Computed values

1. Li3SeS2 in P4/mmm: DFT-PBEsol mean density of states in a window of roughly ±0.2 eV centred on E_F 0.293 states/eV per atom
2. WB4 in Immm, +1.5% equibiaxial strain in (001): DFT-PBEsol mean atomic volume 9 A^3/atom [measured: unstrained WB4 (P63/mmc): volume 7.42 Å³/atom (diffraction)]
3. ordered In0.5Ga0.5AlO3 in Cm, +3% equibiaxial strain in (100): HSE06@PBE computed minimum vertical band gap 4.493 eV
4. CsTe2O6 in Fd-3m: DFT-r2SCAN mean density of states in a window of roughly ±0.4 eV centred on E_F 0.056 states/eV per atom
5. ordered Mg0.5Cd0.25Zn0.25Se in Pm, uniaxial [100] strain of -1%: PET-MAD-S 1.6 (machine-learned potential) energy relative to the unstrained structure 0.539 meV atom⁻¹, axial stress under uniaxial loading (tensile positive) -0.662 GPa
6. ordered Cd0.2Zn0.8O in Cm, (001) plane strained biaxially by +1.6%, remaining dimensions unchanged: DFT-PBEsol computed band gap 0.2 eV
7. LiPSe2 in Cc: DFT-PBEsol mean atomic volume 20 A^3/atom
8. HfCl3 in R-3: DFT (LDA) (remark: doubtful: it includes the strain energy of another functional's geometry) heat of formation -1.9 eV atom⁻¹ [measured: HfCl3 (phase not stated): formation enthalpy -778 kJ/mol]
9. VMoO5 in P4/n, +1.2% equibiaxial strain in (001): DFT-HSE06 magnetic moment 0.1 μB/atom
10. ordered Mg0.2Zn0.8Se0.2Te0.8 in Imm2, uniaxial [001] strain of +1.2%: DFT-PBE hole effective mass (harmonic mean over directions) 0.227 mₑ, energy relative to the unstrained structure 0.476 meV atom⁻¹, axial stress under uniaxial loading (tensile positive) 0.450 GPa
11. In2GaAlSb4 in Pmm2: DFT-r2SCAN maximum first-shell bond length around aluminum 2.700 Å
12. ordered In0.2Al0.8As0.8Sb0.2 in Imm2: MACE-MPA-0 (machine-learned potential) mean atomic volume 26 A^3/atom
13. Cd3Mg3SSe5 in P3m1: MACE-MPA-0+D3(BJ) (machine-learned potential) lowest optical-branch frequency at the BZ center (negative for an imaginary mode) 22.04 cm^-1
14. Ti3MoAl8 in Imm2, uniaxial [100] strain of -2%: DFT-PBEsol mean atomic volume 15 A^3/atom
15. TlGaTe2 in R-3m: DFT-PBEsol mean atomic volume 28 A^3/atom [measured: TlGaTe2 (I4/mcm): volume 30.48 Å³/atom (diffraction)]
16. SrMn12Fe in Fm-3c: DFT-PBE length of lattice vector a 11.19 Å